Computed values

Ca2AuN [R3m] / r2SCAN+rVV10 (remark: doubtful: it includes the strain energy of another functional's geometry) / formation energy per atom -0.92 eV/atom
SrAuCuSi2 [I-4m2], +1.6% uniaxial strain along [001] / r2SCAN meta-GGA (remark: without LO-TO splitting) / top zone-centre optical mode 343 cm⁻¹
GaAuBi<sub>2</sub> [R3m] / rSCAN / DOS within ~0.2 eV of E<sub>F</sub> 0.506 states/eV per atom / average v<sub>F</sub> 6.171 10⁵ m/s
titanium monosulfide [P-6m2] / r2SCAN+D3(BJ)-ATM / atomic volume 14.6 A^3/atom; vs experimental value: TiS (R-3m): volume 14.86 Å³/atom (diffraction)
ordered CdSn<sub>0.5</sub>Si<sub>0.5</sub>As<sub>2</sub> [I-4] / DFT-LDA / formation energy per atom -0.08 eV/atom
beta-MoSi2 [P6222], +3.6% shear strain between [1-100] and [0001] / HSE06 hybrid DFT / computed E<sub>g</sub> (direct) 1.099 eV / strain energy 8.774 meV per atom / σ<sub>shear</sub> 5.926 GPa
Ni<sub>2</sub>AgZn [P4/mmm], at a pressure of 6 GPa / HSE06 hybrid DFT (remark: without LO-TO splitting) / top zone-centre optical mode 253 cm⁻¹
BaRh<sub>2</sub>P<sub>2</sub> [I4/mmm] / r2SCAN+D3(BJ)+SOC / atomic volume 19.5 A^3/atom
K<sub>2</sub>BeGeCl<sub>6</sub> [R3] / DFT (PBEsol) / compression modulus 8 GPa
Sc<sub>4</sub>PdNi<sub>2</sub>Cu [R-3m], [0001]–[1-100] shear strain: +1.5% / DFT (PBEsol) / softest optical mode frequency at q = 0 (negative if unstable) 73.34 cm⁻¹
Cu<sub>2</sub>Ti [Cmcm] / r2SCAN meta-GGA / atomic volume 13.1 A^3/atom
HfZr2GeO8 [Cmm2], on the lattice of HfTi2GeO8 / GAM / average electronic part of the relative permittivity 4.673 / mean long-wavelength refractive index 2.162